Computed values

| compound | space group | case | method | remark | calculated E_gap [eV] | lab value |
|---|---|---|---|---|---|---|
| PbCdS2 | P3m1 | at 1 GPa | DFT-PBE | - | 1.20 | - |
| AgAu4La2Pb | R-3m | - | LDA (VWN) | - | 0.00 | - |
| 2H-indium monoselenide | P63/mmc | at 2 gigapascals | GLLB-SC | - | 1.05 | InSe (P63/mmc) at ambient pressure: band gap = 1.28 eV |
| AlCoFe2 | P4/mmm | +4.5% [110]/[001] shear strain | PW91 | - | 0.00 | - |
| AgAl2CuNi2 | Amm2 | +2.4% (001) biaxial strain | DFT-PBEsol | - | 0.00 | - |
| CdHg4ZnTe6 | Cm | - | rVV10 | - | 0.00 | - |
| Cd2SeTe2Zn | P3m1 | +0.75% (0001) biaxial strain | HSE06@PBE | - | 1.16 | - |
| β-tin monoselenide | Cmcm | - | rVV10 | doubtful | 0.46 | SnSe (orthorhombic distorted rocksalt): band gap = 0.9 eV |
| GaN2Y | R-3m | - | DFT-PBE | - | 1.60 | - |
| calcium-ferrite-type CaCo2O4 | - | -0.5% strain applied along the [100] axis | DFT-PBEsol | - | 0.37 | - |
| O6Pb2TiZr | P4/mcc | - | PBE0 | - | 3.91 | - |
| SnHf3O8 | P3m1 | - | HSE06@PBE | - | 5.63 | - |
| SrHfO3 | R3m | at 5 GPa | DFT-PBEsol | - | 3.88 | SrHfO3 (cubic perovskite, Pm-3m) at ambient pressure: band gap = 6.1 eV |
| Cl8TiZr | P2 | +0.5% (001) biaxial strain | DFT-r2SCAN | - | 2.81 | - |
| inverse perovskite Ba3OPb | Pm-3m | -0.8% (001) biaxial strain | B3LYP | - | 0.54 | - |
| InAlN2 | P3m1 | - | HSE06@PBE | - | 1.24 | Al0.5In0.5N (alloy, wurtzite, P63mc): optical gap = 2.56 eV (film, sputtered on sapphire, degenerate n-type 10^20-10^21 cm-3, Burstein-Moss shifted) |
| GaAlSb2 | R3m | - | PBE0@PBE | - | 1.47 | - |
| AsLu4PSe3 | P-6m2 | at the lattice parameters of Y4AsPSe3 | HSEsol | - | 0.00 | - |
| PtTe2 (platinum ditelluride) | - | sheet, ε_biax = +1% in plane | revPBE | - | 0.81 | - |
| CdO4Zn3 | Pm | +2% strain applied along the [010] axis | PBE+D3 | - | 0.34 | CdO4Zn3 (alloy, P63mc): band gap = 2.46 eV (film, near-band-edge luminescence) |
| Bi5SbSe4Te5 | Cm | - | DFT (LDA) | - | 0.15 | - |
| C2TaTi | P4/mmm | +2% strain applied along the [100] axis | DFT-r2SCAN | - | 0.00 | - |
| SSeSn | - | sheet | DFT-PBE | - | 0.96 | - |
| NbO5Ta | P21/m | +1.12% [100]/[010] shear strain | DFT-r2SCAN | - | 2.52 | - |
| In6NP3Sb2 | P3m1 | -2.4% strain applied along the [1-100] axis | rSCAN | - | 0.00 | - |
| C2SiTi | P63mc | - | HSEsol | - | 1.94 | - |
| S (sulfur) | P3121 | - | B3PW91 | - | 3.34 | S (orthorhombic, Fddd): band gap = 2.6 eV |
| cubic boron phosphide | - | - | DFT-r2SCAN | - | 1.44 | band gap = 2.1 eV (zincblende, 300 K) |
| NaBiF6 (sodium hexafluorobismuthate) | Fm-3m | - | DFT-PBEsol | - | 2.83 | - |
| HfO8Ti3 | Cm | - | DFT-PBEsol | - | 2.90 | - |
| Ho3N4Y | Pm-3m | - | HSE06+D3(BJ) | - | 0.57 | - |
| As2In4NP | Pm | uniaxial strain ∥ [010]: +2.4%, transverse dimensions constant | DFT-PBE | - | 0.00 | - |